Calculated properties

crystal, symmetry, system, theory, mean atomic volume [Å³/atom], experiment
CuSrSeF, P4/nmm, -, r2SCAN, 18, volume 18.25 Å³/atom (diffraction)
nickelphosphide (trinickel phosphide), -, +1.2% uniaxial strain along [001], r2SCAN, 11, unstrained Ni3P (I-4): volume 10.98 Å³/atom (diffraction)